Within r2SCAN+rVV10, tetragonal RhIr$_{3}$La$_{2}$Ge$_{4}$ (P$\bar{4}$m2) (under 20 GPa) is found to have a cell volume per atom of 16.9 Å³ per atom. Zn3S2Se (P63mc) was studied in Stillinger-Weber (force field), where its cell volume per atom equals 20.9 Å³ per atom. Within LDA, tetragonal Ni$_{4}$TiS$_{4}$ (I$\bar{4}$2m) is found to have a cell volume per atom of 14.8 Å³ per atom. Within PET-OMat-S (machine-learned potential), rhombohedral Fe$_{9}$Hf$_{2}$Sc (R$\bar{3}$m) is found to have a cell volume per atom of 13.5 Å³ per atom. tetragonal Ag$_{3}$Pt (I4/mmm) was studied in HSE12+SOC, where its cell volume per atom equals 16.8 Å³ per atom. monoclinic Pb$_{5}$SrTe$_{6}$ (C2/m) (-1.5% (001) biaxial strain) was studied in GGA-PBEsol, where its cell volume per atom equals 33.6 Å³ per atom. A15 V$_{3}$Ge ([110] axis strained uniaxially by +1.5%) was studied in PET-OMAD-S (machine-learned potential), where its cell volume per atom equals 13.1 Å³ per atom. As measured, unstrained V3Ge (Pm-3n) has a volume of 13.55 Å³/atom (diffraction). MnPtCoAl (F-43m) was studied in GGA-PBEsol, where its cell volume per atom equals 12.9 Å³ per atom. Within PET-OMat-S (machine-learned potential), Hf3Zr3PtSb2 (P-62m) (-1% biaxial strain in the (0001) plane) is found to have a cell volume per atom of 21.7 Å³ per atom. Within GGA-PBEsol, tetragonal MoBO4 (I-4, #82) is found to have a cell volume per atom of 14.4 Å³ per atom. orthorhombic Mn$_{2}$Sr$_{3}$O$_{5}$ (Cmmm) was studied in r²SCAN, where its cell volume per atom equals 14.1 Å³ per atom. Within PET-OMat-S (machine-learned potential), Nb4Co3Ni3Cu2 (Pm) is found to have a cell volume per atom of 13.1 Å³ per atom. Within r²SCAN, tetragonal Ag$_{3}$Ni$_{4}$ (I4/mmm) is found to have a cell volume per atom of 13.4 Å³ per atom. Within PET-MAD-S 1.6 (machine-learned potential), trigonal TiTa$_{3}$C$_{2}$Ge$_{2}$ (P3m1) is found to have a cell volume per atom of 13.9 Å³ per atom. AuS (P21/c) was studied in rev-vdW-DF2, where its cell volume per atom equals 20.4 Å³ per atom. Within GGA-PBEsol, tetragonal RbCsF$_{4}$ (I4$_{1}$/amd) is found to have a cell volume per atom of 18.8 Å³ per atom. Within r²SCAN, D024 Pd$_{3}$Hf (P6$_{3}$/mmc) is found to have a cell volume per atom of 15.8 Å³ per atom. Experiment gives Pd3Hf (P63/mmc) a volume of 15.57 Å³/atom (diffraction). monoclinic C$_{22}$F$_{14}$ (P2$_{1}$/c) (-3% (010) biaxial strain) was studied in PET-MAD-S 1.6+D3(BJ) (machine-learned potential), where its cell volume per atom equals 10.9 Å³ per atom. In experiments on unstrained C22F14 (P21/c), the volume is 11.07 Å³/atom (173 K, diffraction). Ru2CoNiAl4 (P4/mmm) was studied in OFR2, where its cell volume per atom equals 12.4 Å³ per atom. Within r²SCAN, cubic ScCuF$_{4}$ (P$\bar{4}$3m) (under 4 GPa) (remark: doubtful) is found to have a cell volume per atom of 14.9 Å³ per atom. tetragonal AlCo$_{2}$Ta$_{2}$ (P4/mbm) (+3% (001) biaxial strain) was studied in LDA, where its cell volume per atom equals 14.1 Å³ per atom. PdCo2Sn4 (C2/m) (+1.6% biaxial strain in the (100) plane) was studied in GGA-PBEsol, where its cell volume per atom equals 18.5 Å³ per atom. rhombohedral Cd$_{3}$HgSe$_{2}$Te$_{2}$ (R3m) (-3% (10$\bar{1}$0) biaxial strain) was studied in GGA-PBEsol, where its cell volume per atom equals 30.5 Å³ per atom. rock-salt InP (Fm-3m) (at 1 GPa) was studied in r²SCAN, where its cell volume per atom equals 20.5 Å³ per atom. Experimentally, InP (F-43m) at ambient pressure has a volume of 25.03 Å³/atom (diffraction).